Within MACE-MPA-0 (machine-learned potential), Pb2Si2CGe3 in Pmm2 is found to have a GH of 8.56 GPa, a VRH Young's modulus of 24.11 GPa, a highest Γ-point phonon frequency of the simulation cell of 577.8 cm-1, an isotropic Poisson ratio (VRH) of 0.408, a polycrystalline P-wave velocity of 2.938 km/s and a polycrystalline transverse sound velocity of 1.157 km/s.
Within SevenNet-0 (machine-learned potential), TlYAuAgO₄ in No. 187 (2 + 2 superlattice) is found to have an average volume per atom of 17 A^3/atom.
A free-standing 2D crystal of GeBi₂Te₄ (two layers, parallel, Te over Te) was studied in rev-vdW-DF2, where its interlayer binding energy of the bilayer equals 0.187 J m⁻².
Within LDA, a free-standing 2D crystal of titanium(IV) telluride (two layers, turned 180°, Te over a deeper Te) (remark: doubtful) is found to have a work function φ of 5.0 eV.
Within PBE, ordered CdSe₀.₅Te₀.₅ in No. 156 is found to have a theoretical E_gap of 0.2 eV.
CsCdBr3 in P63/mmc was studied in PBEsol, where its theoretical E_gap equals 2.8 eV. Experiment gives it an optical gap of 4.1 eV (experimental value quoted from earlier work).
ordered NaAgTe₀.₅Se₀.₅ in No. 99 (1 + 1 superlattice) was studied in PBEsol, where its average volume per atom equals 23 A^3/atom.
Within r2SCAN+D3(BJ), a sheet of CaCl2 (two layers, parallel, Cl over Ca) is found to have a theoretical smallest valence-to-conduction band gap at the same k-point of 6.470 eV.
Within PBE, Ni3N in P6322 (remark: doubtful: it includes the strain energy of another functional's geometry) is found to have a ΔHf of 0.1 eV atom⁻¹.
ordered Sn₀.₅Ge₀.₅S₀.₂₅Se₀.₇₅ in No. 6 (4 + 4 superlattice) was studied in LDA, where its direction-averaged hole mass mh (harmonic mean) equals 0.546 m0.
As2SSeI2 in Pmn21 was studied in HSE06@PBE, where its theoretical E_gap equals 1.8 eV.
A sheet of MnBi2Te4 (two layers, turned 180°, Te over Te) was studied in PBE+D3(BJ), where its IP equals 4.5 eV.
Within LDA, dhcp palladium is found to have a theoretical E_gap of 0.0 eV. In experiments on Pd (Fm-3m), the band gap is 0 eV (a metal, no gap).
BaSrPt2AsP in P3m1 (1 + 1 superlattice) was studied in PET-OMat-S (machine-learned potential), where its GH equals 25.91 GPa, its VRH Young's modulus equals 69.58 GPa and its highest Γ-point phonon frequency of the simulation cell equals 248.9 cm-1.
Within PBE+D3(BJ), a free-standing 2D crystal of MoSeTe (two layers, turned 180°, Se over Mo) is found to have a cell length a of 3.389 Å, a mean NN distance of 2.599 Å, a vertical distance between the top and bottom atoms of 10.11 Å and an interlayer separation d (center to center) of 6.614 Å.
CaLaBi in I4/mmm (1 + 1 superlattice) was studied in PBEsol, where its average volume per atom equals 32 A^3/atom.
Within LDA, A15 AuNb₃ is found to have a ΔHf of -0.1 eV atom⁻¹.
GaAlCdS₄ in No. 82 (1 + 1 superlattice) was studied in PBE, where its ΔHf equals -0.8 eV atom⁻¹.
A free-standing 2D crystal of vanadium(IV) telluride (two layers, parallel, Te over a deeper Te) was studied in PW91, where its net spin moment equals 0.3 μB per atom.
Within SevenNet-l3i5 (machine-learned potential), H₂Cd₂O₂BrCl in No. 156 (1 + 1 superlattice) is found to have an average volume per atom of 17 A^3/atom.
CuNi₂Pt in No. 156 was studied in EAM (force field), where its GH equals 53.35 GPa, its VRH Young's modulus equals 143.7 GPa, its second-order elastic constant C11 equals 249.4 GPa, its second-order elastic constant C12 equals 149.6 GPa, its second-order elastic constant C13 equals 94.84 GPa and its second-order elastic constant C33 equals 238.0 GPa.
Within r2SCAN+rVV10, 3R-MoSSe in R3m (remark: doubtful: it includes the strain energy of another functional's geometry) is found to have a ΔHf of -0.9 eV atom⁻¹.
Within LDA, Cr₂Ti₂CN₃ in No. 35 (2 + 2 superlattice) (remark: doubtful: it includes the strain energy of another functional's geometry) is found to have a ΔHf of -1.3 eV atom⁻¹.
Within PET-OMat-S (machine-learned potential), AlHf₂AsTe₂ in No. 115 is found to have a bulk modulus of 48 GPa.
CoNiTe4 in P-3m1 (1 + 1 superlattice) was studied in AM05, where its N(E) within ~0.4 eV of EF equals 0.599 states/eV per atom.
Within PBEsol, ScInAlGaO6 in R3 (2 + 2 superlattice) is found to have a theoretical E_gap of 2.9 eV.
BiTeF in P63mc was studied in rSCAN, where its theoretical E_gap equals 1.4 eV.
InAlNSb in P3m1 was studied in MACE-MPA-0 (machine-learned potential), where its second-order elastic constant C44 equals 24.57 GPa, its isotropic Poisson ratio (VRH) equals 0.345, its polycrystalline P-wave velocity equals 4.122 km/s, its polycrystalline transverse sound velocity equals 2.006 km/s and its Debye temperature (elastic) equals 238.5 K.
Zn₃Mg₃S₂Se₄ in No. 31 (2 + 2 superlattice) was studied in PBEsol (remark: doubtful), where its direction-averaged hole mass mh (harmonic mean) equals 0.401 m0.
Within optB88-vdW, a free-standing 2D crystal of tungsten(IV) sulfide (two layers, parallel, S over W) is found to have an interlayer binding energy of the bilayer of 0.430 J m⁻².
Within LDA, a free-standing 2D crystal of tungsten(IV) selenide (two layers, turned 180°, Se over W) is found to have an electron affinity of 4.0 eV.
MoN in P63/mmc was studied in optB88-vdW, where its average volume per atom equals 10 A^3/atom. Experimentally, MoN (P63mc) has a volume of 10.01 Å³/atom (diffraction).